First-principles data

We ran r²SCAN on CaZnCdTeO6 (R3) and found that its mh* (harmonic average over directions) is 2.973 m0 and its enthalpy of mixing ΔH_mix from the R3 end members CaZn2TeO6 and CaCd2TeO6 is 34.85 meV/atom.
When a thin (100)-oriented layer of Ru4Ni3 (approx. thickness: 8 Å, orientation: {221} (parent cubic basis), substitution: Fe for outermost Ru) is calculated with GGA-PBEsol, the vacuum work function is 4.49 eV.
When scandium-site sodium in rocksalt ScS (on 1 of 16 sublattice sites) is calculated with optB88-vdW, the density of states within about 0.4 eV of the Fermi energy is 0.524 states/eV per atom.
When the (1 0 0) face of GaAl4N5 (I-4) (10.4 Å thick layer) is calculated with TASK, the calculated Eg (direct) is 1.915 eV.
We ran HSE on the (110) surface of Hf3MoRu2 (P4/mmm) (6.8 Å film) (remark: doubtful: it includes the strain energy of another functional's geometry) and found that its surface formation energy is 2.61 J m⁻².
When Mo-site vanadium (site 2 of 4) in TaMo7 (R-3m) (1/28 substitution) is calculated with r²SCAN, the a-axis length is 4.471 angstrom, the c is 21.89 angstrom, the average nearest-neighbor distance at the 8-coordinate dopant site is 2.726 angstrom and the lattice volume change on a per-atom basis is -0.528 %.
We ran SCAN on In3GaAl8As12 (Cm) and found that its electron effective mass m* is 0.10 m0.
When the (1 1 0) face of RhPdNiAl (F-43m) (6.3 Å thick layer) is calculated with TM, the density of states within about 0.2 eV of the Fermi energy is 0.781 states/eV per atom, the spin polarization near the Fermi level is -56.43 % and the maximum local spin moment is 0.842 μB.
When neutral antisite Mg on the Zn sublattice (MgZn) (site 4 of 4) in MgZn2O3 (Amm2) (24-atom simulation cell) is calculated with r²SCAN+rVV10, the calculated largest spacing between adjacent energy levels near the Fermi level is 1.946 eV and the calculated electronic gap between occupied and empty levels is 1.946 eV. Experimentally, MgZn2O3 (alloy, P63mc) has a band gap of 3.99 eV (film, optical transmission).
When the (1 1 0) face of ScHfN2 (P4/mmm) (6.7 Å thick layer) is calculated with GGA-PBEsol, the density of states within about 0.2 eV of the Fermi energy is 0.213 states/eV per atom.
When V4O9N (P1) (mid pair) is calculated with r²SCAN+D3(BJ), the shortest N–N distance is 1.273 angstrom.
We ran GGA-PBEsol on a neutral O monovacancy (VO) (site 4 of 6) in CdZnO2 (P3m1) (36-atom host supercell, chemical potentials taken from the elemental phases) and found that its defect formation energy is 3.87 eV.
We ran GGA-PBEsol on a neutral Nb-on-Cu antisite in NbIrCu4 (F-43m) (24-atom cell) and found that its density of states within about 0.4 eV of the Fermi energy is 0.503 states/eV per atom.
When the (001) surface of K2SbBr5 (C2) (15.7 Å film) is calculated with r²SCAN, the surface formation energy is 0.07 J m⁻².
We ran HSE on Hf-site Rh (RhHf) in m-hafnium oxide (1/8 substitution) and found that its a-axis length is 5.116 angstrom, its b lattice parameter is 5.102 angstrom, its c is 5.325 angstrom, its average nearest-neighbor distance at the 7-coordinate dopant site is 2.142 angstrom and its lattice volume change on a per-atom basis is -0.849 %.
When the (110) surface of In2AsSb (I-42d) (13.4 Å film) is calculated with r²SCAN+SOC (remark: doubtful: it includes the strain energy of another functional's geometry), the surface formation energy is 0.50 J m⁻².
We ran HSE12 on CuIrRu8Ni6 (C2/m) and found that its mean atomic volume is 12.3 Å^3/atom.
We ran GGA-PBEsol on the (1 1 0) face of DyTl (Pm-3m) (8.0 Å thick layer) and found that its magnetic moment per atom is 2.28 μ_B/atom.
When a two-dimensional crystal of Hf2S3Se (Pm) (2-layer stack) is calculated with HISS+SOC, the electron affinity (EA) is 5.00 eV.
When Ti-site Sn (Sn_{Ti}) in MnTiVSe4 (P1) (1/4 substitution) is calculated with GGA-PBEsol (remark: doubtful: it relaxed to a cell whose proportions differ from the given one's by over 8%), the energy of substitution is 3.08 eV.
When a neutral Ni monovacancy (VNi) (9-fold site) in Pt3Ni3Ge4 (Amm2) (30-atom simulation cell) is calculated with r²SCAN, the average outward displacement of the defect's nearest neighbors is -0.036 angstrom and the maximum host-atom displacement is 0.058 angstrom.
When a sheet of Hf2PtSe4Te2 (Cm) (2 layers) is calculated with TASK (remark: doubtful), the ionization energy is 4.99 eV.
We ran HSE on the (100) surface of K2LiScCl6 (I4/m) (13.8 Å film) and found that its calculated Eg (direct) is 4.944 eV.
When MgPd3P (P2_1/m) is calculated with PET-MAD-S 1.6 (machine-learned potential), the formation energy from the elements is -0.60 eV atom⁻¹.
We ran HSE on the (11-20) face of Fe5Si (P-3m1) (5.9 Å thick layer) (remark: doubtful: it includes the strain energy of another functional's geometry) and found that its surface formation energy is 1.93 J m⁻².
When Bi2Se2Te (Immm) is calculated with r²SCAN+D3(BJ), the mean atomic volume is 33.4 Å^3/atom. Measurements on Bi2Se2Te (R-3m) find a volume of 29.43 Å³/atom (diffraction).
We ran GGA-PBEsol on La3Ir7Rh2 (R-3m) and found that its formation energy from the elements is -0.51 eV atom⁻¹.
We ran r²SCAN on Pd-site Ge (GePd) in PdSe2 (palladium diselenide) (Pa-3) (1/8 substitution) and found that its a-axis length is 6.292 angstrom, its average nearest-neighbor distance at the 6-coordinate dopant site is 2.788 angstrom and its lattice volume change on a per-atom basis is 2.670 %.
We ran HSE12 on BaCu2GaS4 (I-42m) and found that its calculated band gap Eg is 0.00 eV.
We ran HSE on Rh2AsBi (P2_1/c) and found that its density of states within about 0.4 eV of the Fermi energy is 0.420 states/eV per atom.
We ran AM05 on S-site Sb (SbS) (site 4 of 7) in Cd4Zn3S7 (Imm2) (1/14 substitution) (remark: doubtful: it includes the strain energy of another functional's geometry) and found that its energy of substitution is 2.82 eV.
When the (110) surface of Ta3Ni2 (I4/mmm) (6.7 Å film) is calculated with DFT-LDA, the vacuum work function is 4.80 eV.